Calculated properties

* tetragonal WTc$_2$O$_6$ (P4$_2$/mnm): r2SCAN+U compression modulus 255 GPa
* cubic TiMn (Pm-3m): r2SCAN compression modulus 93 GPa
* rhombohedral Zr$_5$Co$_5$Bi$_3$ (R3m): r2SCAN compression modulus 123 GPa
* monoclinic Hf$_5$MoN$_6$ (C2/m): r2SCAN compression modulus 284 GPa
* RuO2 (P42/mnm), no spin: r2SCAN compression modulus 285 GPa; vs measured: RuO2 (P42/mnm): bulk modulus 270 GPa
* rhombohedral LiZn$_2$ScS$_4$ (R3m): r2SCAN compression modulus 63 GPa
* MgAl2O4 (I-42d): r2SCAN compression modulus 144 GPa; vs measured: MgAl2O4 (spinel, Fd-3m): bulk modulus 203.1 GPa
* hexagonal Cm$_6$NiSbAs (P-6): r2SCAN compression modulus 62 GPa
* hexagonal Ti$_2$Mn$_2$GaC$_3$ (P6$_3$/mmc): r2SCAN compression modulus 200 GPa
* ThC (P-3m1): PBEsol compression modulus 139 GPa; vs measured: ThC (Fm-3m): bulk modulus 125 GPa
* cubic Mn$_4$Co$_8$Ge$_3$P (Pm-3m): r2SCAN compression modulus 182 GPa
* Cu3NbO6 (Ia-3): r2SCAN compression modulus 180 GPa
* tetragonal FeInReO$_6$ (P-42$_1$m): r2SCAN compression modulus 198 GPa
* kyanite (Al$_2$SiO$_5$): r2SCAN compression modulus 192 GPa; vs measured: bulk modulus 193 GPa (single crystal, single-crystal X-ray diffraction to 4.56 GPa)
* FeV(BO3)2 (P312): r2SCAN+U compression modulus 194 GPa
* monoclinic Mg$_3$V$_2$O$_5$ (P2$_1$/m): r2SCAN+U compression modulus 173 GPa